{"compound": "C49 titanium disilicide", "system": "(100)-plane biaxial strain: +2%", "method": "PBEsol", "lowest zone-center optical phonon frequency (negative if imaginary) [cm-1]": 193.3}
{"compound": "sphalerite-type cadmium telluride", "system": "uniaxial strain ∥ [111]: -0.5%", "method": "rMS-RPBEl", "cell volume per atom [A^3/atom]": 36, "expt.": "unstrained CdTe (F-43m): volume 34.01 Å³/atom (diffraction)"}
{"compound": "TiAl2", "space_group": "Cmmm, orthorhombic", "system": "strained +6.75% in shear between [100] and [001]", "method": "LDA", "electronic density of states near the Fermi level (within about 0.2 eV) [states/eV per atom]": 0.434, "energy difference ΔE with respect to the unstrained lattice [meV atom⁻¹]": 23.06, "stress in shear [GPa]": 7.280}
{"compound": "Mg4SbPN6", "space_group": "Cm, monoclinic", "method": "r2SCAN", "mh* (harmonic average over directions) [m_0]": 1.421}
{"compound": "Ti2AgH2", "space_group": "I4/mmm, tetragonal", "method": "r2SCAN", "cell volume per atom [A^3/atom]": 11}
{"compound": "TiNb2Si2", "space_group": "P4/mbm, tetragonal", "method": "BLYP", "enthalpy of formation [eV atom⁻¹]": -0.5}
{"compound": "Mg2ScZrAu2In2", "space_group": "P-4m2, tetragonal", "method": "PET-OMat-S (machine-learned potential)", "cell volume per atom [A^3/atom]": 20}
{"compound": "YScIn2N4", "space_group": "Pmm2, orthorhombic", "method": "PBEsol", "lowest zone-center optical phonon frequency (negative if imaginary) [cm-1]": 97.40, "one-third of the trace of the high-frequency dielectric tensor": 9.379, "n∞ (orientational average)": 3.062}
{"compound": "Ti4Ir3PtGe4", "space_group": "P-43m, cubic", "method": "PBEsol", "electronic density of states near the Fermi level (within about 0.4 eV) [states/eV per atom]": 1.016, "Hill-averaged shear modulus GH [GPa]": 45.07, "Young's modulus (Voigt–Reuss–Hill average) [GPa]": 124.5, "maximum zone-centre phonon frequency ω_max of the modelled cell [cm-1]": 272.9, "ΔH_mix relative to TiPtGe (F-43m) and TiIrGe (F-43m) [meV atom⁻¹]": 0.299, "VRH Poisson's ratio": 0.381}
{"compound": "CoPt5", "space_group": "P4/mmm, tetragonal", "method": "LDA", "net magnetization [μB per atom]": 0.5}
{"compound": "Hf2Mn3Fe", "space_group": "R-3m, rhombohedral", "system": "+2% strain along [0001], no Poisson relaxation", "method": "HSE06", "remark": "doubtful", "energy difference ΔE with respect to the unstrained lattice [meV atom⁻¹]": 4.409, "uniaxial stress σ (positive in tension) [GPa]": 3.688}
{"compound": "BaMgTe2", "space_group": "Cmcm, orthorhombic", "method": "HSE06", "remark": "without LO-TO splitting", "highest phonon wavenumber at q = 0 (without LO–TO splitting) [cm-1]": 283}
{"compound": "ilmenite lithium niobate", "method": "HISS", "cell volume per atom [A^3/atom]": 11, "expt.": "volume 11.26 Å³/atom (diffraction)"}
{"compound": "NiAuIn2", "space_group": "P-3m1, trigonal", "method": "OFR2", "cell volume per atom [A^3/atom]": 19}
{"compound": "silicon", "space_group": "C2/m, monoclinic", "system": "P = 2 GPa", "method": "r2SCAN", "remark": "doubtful: two programs disagree under PBEsol", "orientation-averaged phonon thermal conductivity at 300 K [W/(m·K)]": 63.41, "average lattice thermal conductivity of the isotopically pure crystal at 300 K [W/(m·K)]": 65.84, "expt.": "Si (diamond, Fd-3m) at ambient pressure: thermal conductivity 1.5 W/(cm K)"}
{"compound": "cobalt monoboride", "space_group": "P63/mmc, hexagonal", "system": "with the lattice vectors of IrB", "method": "mBEEF", "net magnetization [μB per atom]": 0.4}
{"compound": "ordered Zn0.2Cd0.8S0.4Se0.6", "space_group": "R3m, rhombohedral", "system": "(0001)-plane biaxial strain: -1%", "method": "LDA", "calculated bandgap [eV]": 0.5}
{"compound": "MgZnSb2O7", "space_group": "C2", "method": "r2SCAN", "electron band mass [m_0]": 0.32}
{"compound": "MoPt", "space_group": "Pmma", "system": "+1% uniaxial strain along [001], other dimensions held", "method": "LDA (VWN)", "electronic density of states near the Fermi level (within about 0.2 eV) [states/eV per atom]": 0.747, "⟨vF⟩ [10⁵ m/s]": 3.678}
{"compound": "Sr3GeO", "space_group": "Imma, orthorhombic", "system": "with the lattice vectors of Ba3GeO", "method": "r2SCAN", "lowest zone-center optical phonon frequency (negative if imaginary) [cm-1]": 18.97}
{"compound": "CdMg2Se3", "space_group": "Immm, orthorhombic", "method": "DD-r2SCANH", "calculated bandgap [eV]": 2.0}
{"compound": "Sr2Au3Ge", "space_group": "R-3m, rhombohedral", "system": "(0001)-plane biaxial strain: +0.75%", "method": "r2SCAN-L", "electronic density of states near the Fermi level (within about 0.2 eV) [states/eV per atom]": 0.413, "energy difference ΔE with respect to the unstrained lattice [meV atom⁻¹]": 0.632, "mean in-plane stress (negative in compression) [GPa]": 0.800}
{"compound": "Fr2MoCuI6", "space_group": "Fm-3m, cubic", "system": "P = 1 GPa", "method": "HSE06", "remark": "not the ground state", "cell volume per atom [A^3/atom]": 37}
{"compound": "Hg3Sb2I2", "space_group": "P-1", "method": "rVV10", "remark": "doubtful: it relaxed to a cell whose proportions differ from the given one's by over 8%", "bulk modulus B0 [GPa]": 20}
{"compound": "Al2GaSbAs2", "space_group": "P1, triclinic", "method": "TASK", "electron band mass [m_0]": 0.15}
{"compound": "GaAl5SbAs5", "space_group": "P3m1, trigonal", "method": "HSE06", "crystallographic density Dx [g/cc]": 4.050, "average nearest-neighbor distance [Å]": 2.481, "lattice parameter a [Å]": 4.064, "lattice constant c [Å]": 20.09, "avg. NN distance at the Sb site (4 neighbors) [Å]": 2.596}
{"compound": "Ti4GaGe", "space_group": "P4/mmm", "system": "on the lattice of V4GaGe", "method": "SCAN+rVV10", "electronic density of states near the Fermi level (within about 0.2 eV) [states/eV per atom]": 0.617}
{"compound": "ZnAl3", "space_group": "P-6m2, hexagonal", "method": "r2SCAN", "(ρλ)_ab [10⁻¹⁶ Ω m²]": 6.093, "c-axis resistivity scaling figure of merit (ρ0λ) [10⁻¹⁶ Ω m²]": 6.305}
{"compound": "ordered Ba0.5Sr0.5CaOTe", "space_group": "P3m1, trigonal", "system": "(0001)-plane biaxial strain: +3.6%", "method": "r2SCAN+D4", "energy difference ΔE with respect to the unstrained lattice [meV atom⁻¹]": 11.79, "mean in-plane stress (negative in compression) [GPa]": 1.686}
{"compound": "BeCN2", "space_group": "I-4m2, tetragonal", "system": "(001)-plane biaxial strain: +3%", "method": "PET-OMat-S (machine-learned potential)", "energy difference ΔE with respect to the unstrained lattice [meV atom⁻¹]": 9.043, "mean in-plane stress (negative in compression) [GPa]": 4.750}
{"compound": "Nb2BAs", "space_group": "P63/mmc, hexagonal", "method": "LDA", "electronic density of states near the Fermi level (within about 0.2 eV) [states/eV per atom]": 0.294}
{"compound": "ZrCuSn", "space_group": "P63mc, hexagonal", "system": "(0001)-plane biaxial strain: +0.5%", "method": "r2SCAN", "lattice parameter a [Å]": 4.477, "lattice constant c [Å]": 6.529, "crystallographic density Dx [g/cc]": 8.016, "average nearest-neighbor distance [Å]": 2.702, "distance from copper to the closest atom in its first coordination shell [Å]": 2.626, "distance from copper to the furthest atom in its first coordination sphere [Å]": 2.855}